Simulation summary

GaAuH4 in Cmmm
functional: rev-vdW-DF2
a: 5.630 Å
unit-cell parameter b: 7.225 Å
c: 3.407 Å
crystal density: 6.486 g/cc
average nearest-neighbour interatomic distance: 1.609 Å

gamma-AlTi in P4/mmm
functional: PBEsol
a: 2.796 Å
c: 4.042 Å
crystal density: 3.935 g/cc
average nearest-neighbour interatomic distance: 2.796 Å
minimum first-shell coordination distance d_min of Al: 2.796 Å
maximum first-shell Al–neighbour separation r_max: 2.827 Å
experiment: AlTi (tetragonal P4/mmm): a = 2.826, c = 4.074 Å (phase in multiphase Dy-doped Ti-Al alloy, XRD Rietveld refinement); AlTi (γ, L1_0, P4/mmm): density 3.837 g/cm³

NbHfNO3 in P2_1, (001) in-plane biaxial strain of -1%
functional: r2SCAN
a: 4.995 Å
unit-cell parameter b: 5.028 Å
c: 5.317 Å
crystal density: 8.388 g/cc
average nearest-neighbour interatomic distance: 2.001 Å
minimum first-shell coordination distance d_min of Nb: 1.929 Å

ordered Si1.5Ge0.5C in I-4m2, (001) in-plane biaxial strain of -1.5%
functional: PBEsol
a: 3.204 Å
c: 15.00 Å
crystal density: 3.902 g/cc
average nearest-neighbour interatomic distance: 1.972 Å
minimum first-shell coordination distance d_min of Si: 1.899 Å
maximum first-shell Si–neighbour separation r_max: 1.916 Å

NiCoMn2 in Pmmm, (001) in-plane biaxial strain of -1%
functional: PBEsol
a: 2.428 Å
unit-cell parameter b: 3.477 Å
c: 4.938 Å
crystal density: 9.062 g/cc
average nearest-neighbour interatomic distance: 2.428 Å
minimum first-shell coordination distance d_min of Ni: 2.428 Å

Ba2Ni2VF12 in P-1
functional: PBE+U
a: 5.371 Å
unit-cell parameter b: 7.148 Å
c: 7.480 Å

AlAuS2 in P4/mmm
functional: rev-vdW-DF2
a: 3.698 Å
c: 5.116 Å
crystal density: 6.836 g/cc
average nearest-neighbour interatomic distance: 2.558 Å
minimum first-shell coordination distance d_min of Au: 2.558 Å
maximum first-shell Au–neighbour separation r_max: 2.615 Å

Ga2TeSe in P-6m2, -2% biaxial strain in the (0001) plane
functional: PBE+D3(BJ)
a: 3.856 Å
c: 16.46 Å
crystal density: 5.420 g/cc
average nearest-neighbour interatomic distance: 2.504 Å
minimum first-shell coordination distance d_min of Se: 2.505 Å
maximum first-shell Se–neighbour separation r_max: 2.505 Å

TiWO4 in Cmmm
functional: PBE
a: 6.682 Å
unit-cell parameter b: 6.920 Å
c: 2.872 Å
crystal density: 7.395 g/cc
average nearest-neighbour interatomic distance: 1.990 Å

In3AsSb2 in P3m1, (0001) in-plane biaxial strain of +1.5%
functional: PBEsol
a: 4.580 Å
c: 10.95 Å
crystal density: 5.533 g/cc
average nearest-neighbour interatomic distance: 2.745 Å
minimum first-shell coordination distance d_min of In: 2.644 Å
maximum first-shell In–neighbour separation r_max: 2.832 Å

orthorhombic TiBaO3, (001) in-plane biaxial strain of +2.4%
functional: PBEsol
a: 4.056 Å
unit-cell parameter b: 5.820 Å
c: 5.647 Å
crystal density: 5.810 g/cc
average nearest-neighbour interatomic distance: 2.070 Å
minimum first-shell coordination distance d_min of O: 1.859 Å
experiment: TiBaO3 (Amm2): a = 3.99, b = 5.669, c = 5.682 Å (diffraction, on the paper's own axes); unstrained TiBaO3 (phase II): density 6.02 g/cm³ (calculated density, as from X-ray cell)

ZrHf2Se3Te3 in P3m1, (0001) in-plane biaxial strain of -0.5%
functional: PBE+D3(BJ)
a: 3.781 Å
c: 19.16 Å
crystal density: 7.477 g/cc
average nearest-neighbour interatomic distance: 2.737 Å
minimum first-shell coordination distance d_min of Te: 2.879 Å
maximum first-shell Te–neighbour separation r_max: 2.899 Å

MgZnIn4O8 in F-43m, at 6 GPa
functional: PBE
a: 8.914 Å
crystal density: 6.349 g/cc
average nearest-neighbour interatomic distance: 2.060 Å
minimum first-shell coordination distance d_min of Zn: 2.015 Å
maximum first-shell Zn–neighbour separation r_max: 2.015 Å
volume change: -3.995 %

InBi2SbTe6 in R3m, (0001) in-plane biaxial strain of -2.4%
functional: PBE+D3(BJ)
a: 4.223 Å
c: 61.12 Å
crystal density: 7.496 g/cc
average nearest-neighbour interatomic distance: 3.019 Å
minimum first-shell coordination distance d_min of Te: 2.890 Å
maximum first-shell Te–neighbour separation r_max: 3.230 Å

ordered Zr0.25Ti0.75O2 in P2/m, (010) in-plane biaxial strain of -1%
functional: r2SCAN
a: 4.607 Å
unit-cell parameter b: 3.063 Å
c: 9.235 Å
crystal density: 4.624 g/cc
average nearest-neighbour interatomic distance: 1.956 Å
minimum first-shell coordination distance d_min of O: 1.939 Å

CoIrRu2 in P3m1
functional: PBE
a: 2.705 Å
c: 25.34 Å
crystal density: 14.06 g/cc
average nearest-neighbour interatomic distance: 2.601 Å
minimum first-shell coordination distance d_min of Ru: 2.562 Å
maximum first-shell Ru–neighbour separation r_max: 2.712 Å

WNbS4 in Cm
functional: PBE+D3(BJ)
a: 11.92 Å
unit-cell parameter b: 3.231 Å
c: 5.611 Å
crystal density: 6.303 g/cc
average nearest-neighbour interatomic distance: 2.417 Å
angle β between the conventional lattice vectors a and c: 99.05 deg

In2GaAlO6 in Cm, +2% biaxial strain in the (001) plane
functional: PBEsol
a: 12.38 Å
unit-cell parameter b: 3.189 Å
c: 6.309 Å
crystal density: 5.883 g/cc
average nearest-neighbour interatomic distance: 1.948 Å
minimum first-shell coordination distance d_min of In: 2.007 Å

ordered Ge0.25Si0.75O2 in C2/m, +1% [001] uniaxial strain
functional: PBEsol
a: 8.479 Å
unit-cell parameter b: 5.484 Å
c: 4.312 Å
crystal density: 4.719 g/cc
average nearest-neighbour interatomic distance: 1.785 Å
minimum first-shell coordination distance d_min of Ge: 1.867 Å

SnTiBa2O6 in P4/mmm, (001) in-plane biaxial strain of +1.5%
functional: PBEsol
a: 4.128 Å
c: 8.021 Å
crystal density: 6.525 g/cc
average nearest-neighbour interatomic distance: 2.178 Å
minimum first-shell coordination distance d_min of Ti: 1.929 Å
maximum first-shell Ti–neighbour separation r_max: 2.064 Å

ordered In0.5Ga0.5As in P3m1
functional: PBE
a: 4.211 Å
c: 6.954 Å
crystal density: 5.201 g/cc
average nearest-neighbour interatomic distance: 2.543 Å
minimum first-shell coordination distance d_min of As: 2.496 Å
maximum first-shell As–neighbour separation r_max: 2.681 Å

ordered Mo0.5W0.5O3 in P4/mmm, (001) in-plane biaxial strain of +0.5%
functional: PBE
a: 5.439 Å
c: 3.824 Å
crystal density: 5.517 g/cc
average nearest-neighbour interatomic distance: 1.915 Å
minimum first-shell coordination distance d_min of O: 1.912 Å
maximum first-shell O–neighbour separation r_max: 1.927 Å

Ru4GeSi3 in R3
functional: r2SCAN
a: 6.685 Å
c: 8.293 Å
crystal density: 8.709 g/cc
average nearest-neighbour interatomic distance: 2.397 Å

Zn2Ni2SbAs in P4mm
functional: PBEsol
a: 3.572 Å
c: 6.872 Å
crystal density: 8.427 g/cc
average nearest-neighbour interatomic distance: 2.536 Å

ordered Hf1.5Zr1.5N2 in C2/m
functional: PBE
a: 15.77 Å
unit-cell parameter b: 3.247 Å
c: 5.621 Å
crystal density: 10.06 g/cc
average nearest-neighbour interatomic distance: 2.282 Å
angle β between the conventional lattice vectors a and c: 96.90 deg

GaCaN in P4/nmm, (001) in-plane biaxial strain of +0.8%
functional: PBEsol
a: 3.567 Å
c: 7.444 Å
crystal density: 4.341 g/cc
average nearest-neighbour interatomic distance: 2.023 Å
minimum first-shell coordination distance d_min of N: 1.843 Å
maximum first-shell N–neighbour separation r_max: 1.843 Å
experiment: unstrained GaCaN (Z phase, filled θ-CuTi type, P4/nmm): a = 3.57, c = 7.558 Å; unstrained GaCaN (phase not stated): density 4.29 g/cm³ (tetragonal)

SnVSe4 in P-3m1, (0001) in-plane biaxial strain of +1.5%
functional: PBE+D3(BJ)
a: 3.703 Å
c: 11.44 Å
crystal density: 5.932 g/cc
average nearest-neighbour interatomic distance: 2.624 Å
minimum first-shell coordination distance d_min of V: 2.555 Å
maximum first-shell V–neighbour separation r_max: 2.555 Å

In2Ga5As7 in P1, -2.4% biaxial strain in the (100) plane
functional: r2SCAN
a: 3.996 Å
unit-cell parameter b: 9.279 Å
c: 9.786 Å
crystal density: 5.565 g/cc
average nearest-neighbour interatomic distance: 2.448 Å
minimum first-shell coordination distance d_min of As: 2.406 Å

MoReTe4 in C2/m, -1.2% uniaxial strain along [010]
functional: rev-vdW-DF2
a: 29.39 Å
unit-cell parameter b: 3.376 Å
c: 6.254 Å
crystal density: 8.634 g/cc
average nearest-neighbour interatomic distance: 2.702 Å
minimum first-shell coordination distance d_min of Re: 2.660 Å

Fe6Mn11Tb2 in R-3m
functional: PBE
a: 8.195 Å
c: 12.47 Å

Ta2O5 in Cmmm
functional: PBE
a: 3.859 Å
unit-cell parameter b: 13.12 Å
c: 3.877 Å
crystal density: 7.479 g/cc
average nearest-neighbour interatomic distance: 1.942 Å
minimum first-shell coordination distance d_min of O: 1.908 Å
experiment: Ta2O5 (α, tetragonal): density 8.37 g/cm³

Eu4GeSiS8 in Pmc2_1
functional: PBE+U
a: 6.658 Å
unit-cell parameter b: 12.05 Å
c: 8.749 Å